Computed values

Task: estimate the DFT-r2SCAN result for Pt2Sn3Te3 in R-3.
Answer: E_f -0.37 eV atom⁻¹

Q: What does DFT-r2SCAN give for Mg3WN4 in Pmn21?
A: The E_f is -1.08 eV atom⁻¹.

Q: What does DFT-r2SCAN give for YNi3P2 in P6/mmm?
A: The E_f is -0.78 eV atom⁻¹.

In experiments on KMnO4 (Pnma), the formation enthalpy is -813.4 kJ/mol (298 K).
Q: What does DFT-PBE give for KMnO4 in I41/a?
A: The E_f is -1.55 eV atom⁻¹.

Q: What does DFT-PBE give for ordered Cs0.5Na0.5I in Pna21?
A: The E_f is -1.39 eV atom⁻¹.

Q: What does DFT-PBE give for Pd7Se2 in P21/c?
A: The E_f is -0.16 eV atom⁻¹.

Q: What does DFT-r2SCAN give for K2TeO4 in Fd-3m?
A: The E_f is -1.51 eV atom⁻¹.

Q: What does r2SCAN+U give for Ra5Ni5F29 in P1?
A: The E_f is -2.67 eV atom⁻¹.

Q: What does DFT-r2SCAN give for BaCrAsF in P4/nmm?
A: The E_f is -2.04 eV atom⁻¹.

Task: estimate the r2SCAN+U result for Mn3O5 in P-1.
Answer: E_f -1.93 eV atom⁻¹

Task: estimate the DFT-r2SCAN result for Zr5Ni4Al in P4/m.
Answer: E_f -0.47 eV atom⁻¹

Task: estimate the HSEsol result for KLiMg2Bi2 in P4/nmm.
Answer: E_f -0.56 eV atom⁻¹

Task: estimate the DFT-r2SCAN result for Mn3IrH in P-4m2.
Answer: E_f -0.24 eV atom⁻¹

Q: What does r2SCAN+U give for TlMoF4 in I41md?
A: The E_f is -2.42 eV atom⁻¹.

Q: What does DFT-r2SCAN give for K3LiSiO4 in C2?
A: The E_f is -2.29 eV atom⁻¹.

Q: What does r2SCAN+rVV10 give for Ba6PbGe2 in P-62m?
A: The E_f is -0.64 eV atom⁻¹.

Q: What does r2SCAN+rVV10 give for La3CO2I3 in P-1?
A: The E_f is -2.40 eV atom⁻¹.

Q: What does DFT-PBE give for Zr2NH in P3m1?
A: The E_f is -1.16 eV atom⁻¹.

Task: estimate the DFT-PBE result for CuInP2S6 in Cc.
Answer: E_f -0.34 eV atom⁻¹

Q: What does r2SCAN+rVV10 give for ZrTeSe in P3m1?
A: The E_f is -1.31 eV atom⁻¹.

As measured, TlAgSe (Pnma) has a formation enthalpy of -74.3 kJ/mol (298 K, EMF).
Q: What does r2SCAN+rVV10 give for TlAgSe in P-62m?
A: The E_f is -0.23 eV atom⁻¹.

When BaWO4 (I41/a) is measured, the formation enthalpy is -407.7 kcal/mol (298 K).
Task: estimate the DFT-PBE result for scheelite-type BaWO4 in I41/a.
Answer: E_f -2.68 eV atom⁻¹

Task: estimate the r2SCAN+rVV10 result for MnTh2N2 in I4/mmm.
Answer: E_f -1.12 eV atom⁻¹

Q: What does DFT-r2SCAN give for TiGa3 in P63/mmc?
A: The E_f is -0.29 eV atom⁻¹.

Task: estimate the r2SCAN+rVV10 result for RaBr2 in Pnma.
Answer: E_f -2.51 eV atom⁻¹

Task: estimate the DFT-r2SCAN result for PrPd3Te4 in Pm-3n.
Answer: E_f -0.71 eV atom⁻¹

Q: What does DFT-r2SCAN give for Li4Ni5O10 in C2/m?
A: The E_f is -1.45 eV atom⁻¹.

Q: What does DFT-r2SCAN give for HfMoO4(TeO3) in P3m1 (NSP calculation)?
A: The E_f is -2.26 eV atom⁻¹.

Q: What does DFT-PBE give for LaNi2Sn2 in P21/m?
A: The E_f is -0.56 eV atom⁻¹.

Q: What does r2SCAN+rVV10 give for Ag2S4O13 in P1?
A: The E_f is -1.13 eV atom⁻¹.

Task: estimate the DFT-PBE result for CeRh in Cmcm.
Answer: E_f -0.75 eV atom⁻¹

Q: What does DFT-HSE06 give for Ag3SbO4 in P2/c?
A: The E_f is -0.64 eV atom⁻¹.